zinc blende ZnS (F-43m, cubic) by DFT (LDA) => hole conductivity effective mass (directional harmonic mean) 0.342 mₑ; vs experiment: hole mass 0.59 m_e (zincblende, 300 K)
TiP-type zirconium monoarsenide, (0001)-plane biaxial strain: +3.6% by DFT-r2SCAN => mean atomic volume 21 Å^3/atom; vs experiment: unstrained ZrAs (P63/mmc): volume 20.16 Å³/atom (diffraction)
Hf2TiB6 (R-3m) by PET-OMAD-S (machine-learned potential) => ΔE_f -1.1 eV atom⁻¹
antifluorite sodium monosulfide by DFT-PBEsol => Voigt–Reuss–Hill shear modulus 18.32 GPa, Young's modulus (Voigt–Reuss–Hill average) 45.52 GPa, elastic stiffness constant C11 55.27 GPa, elastic stiffness constant C12 16.56 GPa, elastic stiffness constant C44 17.65 GPa, maximum phonon frequency at Γ (simulation cell) 243.9 cm-1; vs experiment: C11 81.4 GPa (antifluorite), C12 33.4 GPa (antifluorite), C44 21.3 GPa (antifluorite)
platinum by r2SCAN+rVV10 => mean atomic volume 15 Å^3/atom; vs experiment: volume 15.08 Å³/atom (diffraction)
CaF2-type cobalt disilicide by DFT-PBEsol => ρ(300 K) 9 μΩ·cm; vs experiment: resistivity 15 μΩ cm (fluorite, 298 K, approximate)
LiYS2 (R-3m, rhombohedral) by DFT-PBEsol => Debye temperature Θ_D from the average sound velocity 380.6 K
Hf2TiNbN4 (I-4m2, tetragonal) by vdW-DF2 (remark: doubtful: it includes the strain energy of another functional's geometry) => ΔE_f -1.7 eV atom⁻¹
B2 TiOs (Pm-3m, cubic) by DFT (LDA) => density of states N(E) averaged over approximately E_F ± 0.2 eV 0.199 states/eV per atom, avg. Fermi velocity v_F 8.185 10⁵ m/s
KNa2Sb (Fm-3m), at 3 GPa by PET-MAD-S 1.6 (machine-learned potential) => κ_l,avg (300 K) 3.346 W/(m·K), directionally averaged lattice thermal conductivity at room temperature without isotope scattering 3.357 W/(m·K)
ScAu4 (I4/m, tetragonal) by DFT-PBEsol => mean atomic volume 17 Å^3/atom
ZnGeN2 (R-3m), -2.4% biaxial strain in the (0001) plane by DFT-PBEsol => Voigt–Reuss–Hill shear modulus 119.0 GPa, Young's modulus (Voigt–Reuss–Hill average) 309.2 GPa, elastic stiffness constant C11 533.3 GPa, elastic stiffness constant C12 160.3 GPa, elastic stiffness constant C13 113.0 GPa
ZrGeC2 (P3m1, trigonal) by r2SCAN+rVV10 => calculated smallest valence-to-conduction band gap at the same k-point 1.528 eV
AlCu (P4/mmm, tetragonal) by DFT-r2SCAN => density of states N(E) averaged over approximately E_F ± 0.2 eV 0.271 states/eV per atom, orientationally averaged unscreened plasma frequency 7.712 eV, intraband plasma energy for polarisation parallel to the basal plane 7.187 eV, Drude plasma frequency for light polarized along c 8.666 eV, product of resistivity and electron mean free path, averaged over directions 9.152 10⁻¹⁶ Ω m², ρλ perpendicular to the c-axis 10.43 10⁻¹⁶ Ω m²
wurtzite beryllium monosulfide by DFT-PBEsol => electron effective mass m* 0.41 mₑ
B1 zirconium(IV) carbide, (001)-plane biaxial strain: -1.5% by DFT-PBEsol => crystal density 6.899 g cm⁻³, ⟨d_NN⟩ 2.299 Å, shortest C–neighbor distance in the first coordination shell 2.299 Å, longest C–X distance (X = first-shell neighbor) 2.350 Å, strain component in the direction normal to (001) 0.655 %; vs experiment: unstrained ZrC (fcc, Fm-3m): density 6.56 g/cm³
InGaSb2N4 (I-4, tetragonal) by PW91 => density of states N(E) averaged over approximately E_F ± 0.2 eV 0.374 states/eV per atom
cadmium dichloride (R-3m, rhombohedral) by PBE+D4 => mean atomic volume 25 Å^3/atom; vs experiment: volume 24.94 Å³/atom (diffraction)
Nowotny–Juza lithium zinc arsenide by DFT-PBEsol => mean atomic volume 17 Å^3/atom
Li4H3I (Pm-3m) by PET-OMAD-S (machine-learned potential) => Voigt–Reuss–Hill shear modulus 15.88 GPa, Young's modulus (Voigt–Reuss–Hill average) 40.68 GPa, maximum phonon frequency at Γ (simulation cell) 583.8 cm-1, Hill-averaged Poisson ratio 0.281, longitudinal wave velocity of the polycrystalline aggregate 4.999 km s⁻¹, shear sound speed (polycrystalline) 2.759 km s⁻¹
WNb (Pm-3m, cubic) by PW91 (remark: doubtful) => avg. Fermi velocity v_F 7.920 10⁵ m/s
Na4ClF3 (Pm-3m) by DFT-PBEsol => crystal density 2.483 g cm⁻³, ⟨d_NN⟩ 2.489 Å, unit-cell edge length a 4.978 Å, average distance from Cl to its 6 nearest neighbors 2.489 Å, average distance from F to its 6 nearest neighbors 2.489 Å
dipotassium tetrabromopalladate (P4/mmm, tetragonal), +2% [001] uniaxial strain by DFT-r2SCAN => unit-cell edge length a 7.417 Å, c-axis lattice parameter 4.380 Å, crystal density 3.475 g cm⁻³, ⟨d_NN⟩ 2.733 Å, shortest Br–neighbor distance in the first coordination shell 2.459 Å, longest Br–X distance (X = first-shell neighbor) 2.459 Å; vs experiment: unstrained K2PdBr4 (P4/mmm): a = 7.403, c = 4.293 Å, density 3.559 g/cm³
fcc Ir (Fm-3m), +3% biaxial strain in the (001) plane by DFT-PBEsol => density of states N(E) averaged over approximately E_F ± 0.2 eV 0.967 states/eV per atom, avg. Fermi velocity v_F 7.536 10⁵ m/s, orientationally averaged unscreened plasma frequency 10.35 eV, intraband plasma energy for polarisation parallel to the basal plane 10.47 eV, Drude plasma frequency for light polarized along c 10.10 eV, product of resistivity and electron mean free path, averaged over directions 3.752 10⁻¹⁶ Ω m²; vs experiment: Ir (Fm-3m): product of resistivity and mean free path 3.8 10⁻¹⁶ Ω m² (film, 295 K, by Fuchs' model, Fuchs-Sondheimer fit of resistivity against thickness)